Simulation summary

r²SCAN+D3(BJ) gives BrOSr (No. 12) (at 6 gigapascals) a wavenumber of the lowest-lying optical phonon at the Brillouin zone centre (negative if imaginary) of 90.74 cm⁻¹.
GGA-PBEsol predicts that NaPSSe2 (No. 71) (remark: doubtful) has an average high-frequency dielectric constant of 6.200 and an orientationally averaged refractive index in the long-wavelength limit of 2.490.
HISS+SOC predicts that TiPtCu2 (I4/mmm) has a computed band gap of 0.00 eV.
HSE predicts that BiNaS2 (No. 166) has a computed band gap of 2.10 eV. As measured, BiNaS2 (alloy, Fm-3m) has a band gap of 1.4 eV (nanostructure, optical absorption).
EAM (force field) gives Ti3W5 (No. 65) a compression modulus of 231 GPa.
r²SCAN predicts that Ag3In3SeTe5 (No. 8) has a computed band gap of 0.00 eV.
WC gives Ta2MoLi (P4/mmm) a density of states within about 0.2 eV of the Fermi energy of 0.812 states/eV per atom and an avg. Fermi velocity v_F of 3.694 10⁵ m/s.
LDA gives GaSeBr (P21/m) (on the lattice of GaSeCl) a computed band gap of 1.31 eV.
MACE-MPA-0 (machine-learned potential) predicts that MgZnSe2 (R3m) has a compression modulus of 51 GPa.
MACE-MPA-0 (machine-learned potential) predicts that Fe4HfPd (No. 216) has an aggregate compressional wave velocity V_P of 5.497 km s⁻¹, a transverse acoustic velocity v_T in polycrystalline form of 2.940 km s⁻¹ and a Debye temperature (elastic) of 408.5 K.
GGA-PBEsol predicts that Ni5Ta (No. 189) (remark: without LO-TO splitting) has a highest-frequency Γ mode without LO–TO splitting of 298 cm⁻¹.
HSE gives IrMn2Sn (No. 216) (remark: not the ground state) a density of states within about 0.2 eV of the Fermi energy of 0.151 states/eV per atom, a near-E_F spin polarization of 90.55 %, a Voigt–Reuss–Hill shear modulus of 41.26 GPa, a polycrystalline Young's modulus (Hill) of 113.2 GPa, a C11 of 158.2 GPa and a C12 of 140.7 GPa.
GGA-PBEsol gives CuPtTiW (No. 47) (remark: without LO-TO splitting) a highest-frequency Γ mode without LO–TO splitting of 287 cm⁻¹.
GW (G0W0@r²SCAN) gives Al2InN3 (No. 36) a computed lowest direct band-gap energy E_dir of 3.717 eV.
r²SCAN gives FeSi (No. 221) an avg. Fermi velocity v_F of 1.529 10⁵ m/s.
r²SCAN gives CaCsCuSe2 (No. 67) (remark: doubtful) an effective mass of electrons of 0.68 m₀.
HSE predicts that Ag3O4P (No. 164) (+1% uniaxial strain parallel to [11-20]) has an a-axis length of 6.825 Å, a unit-cell parameter c of 5.724 Å, a ρ of 5.976 g cm⁻³, an average distance from each atom to its closest neighbor of 1.814 Å, a shortest bond length from Ag to its first coordination sphere of 2.258 Å and a distance from silver to the furthest atom in its first coordination sphere of 2.677 Å. Experiment gives unstrained Ag3O4P (cubic, P-43n) a density of 6.37 g/cm³ (298 K).
r²SCAN+SOC predicts that Ba2NSbSr (No. 123) (using the Ba2SrNBi cell parameters) (remark: doubtful: so small a gap may close between the k-points) has a computed band gap of 0.02 eV.
HSE predicts that AuPd4 (No. 71) ((010) in-plane biaxial strain of +1%) has a mean atomic volume of 15.5 Å³ per atom.
PET-MAD-S 1.6 (machine-learned potential) predicts that Ca2InPd (No. 123) has a wavenumber of the lowest-lying optical phonon at the Brillouin zone centre (negative if imaginary) of 73.58 cm⁻¹.
PBE0-1/3 gives hexagonal GaS (applied [1-100]–[11-20] shear of +2.25%) a computed band gap of 3.61 eV. Experiment gives unstrained GaS (layered hexagonal, P63/mmc) a band gap of 2.52 eV (photoconductivity spectroscopy).
LDA predicts that CuSe (No. 12) (remark: doubtful: it relaxed to a cell whose proportions differ from the given one's by over 8%) has a density of states within about 0.4 eV of the Fermi energy of 0.484 states/eV per atom.
GFN1-xTB (tight binding) gives B20 CoSi (P213) (+2.4% uniaxial strain along [110]) a wavenumber of the lowest-lying optical phonon at the Brillouin zone centre (negative if imaginary) of 159.5 cm⁻¹.
r²SCAN+D3(BJ)-ATM predicts that BrCaF (No. 216) has a computed band gap of 6.10 eV.
GGA-PBEsol predicts that NSc2Ti (No. 71) (using the Sc2ZrN cell parameters) has a computed band gap of 0.00 eV.
r²SCAN predicts that Ca2GeP2Pd4Si (No. 38) has a computed band gap of 0.00 eV.
LDA gives A15 IrMo3 (remark: without LO-TO splitting) a highest-frequency Γ mode without LO–TO splitting of 299 cm⁻¹.
PET-OMAD-S (machine-learned potential) gives C2KPdRb (No. 156) a formation energy of 0.07 eV atom⁻¹.
PET-OMAD-S+D3(BJ) (machine-learned potential) predicts that HgMgTe4Zn2 (No. 115) (remark: without LO-TO splitting) has a highest-frequency Γ mode without LO–TO splitting of 295 cm⁻¹.
LDA gives YAgSe2 (P2/m) a hole eff. mass (directional harmonic avg.) of 0.282 m₀.
r²SCAN predicts that LaO4Rb2Y (No. 10) has a hole eff. mass (directional harmonic avg.) of 1.145 m₀ and a highest Gamma-point phonon wavenumber of the calculated cell of 480.8 cm⁻¹.
r²SCAN-L gives CaSe (F-43m) a computed band gap of 3.52 eV. In experiments on CaSe (Fm-3m), the band gap is 3.85 eV.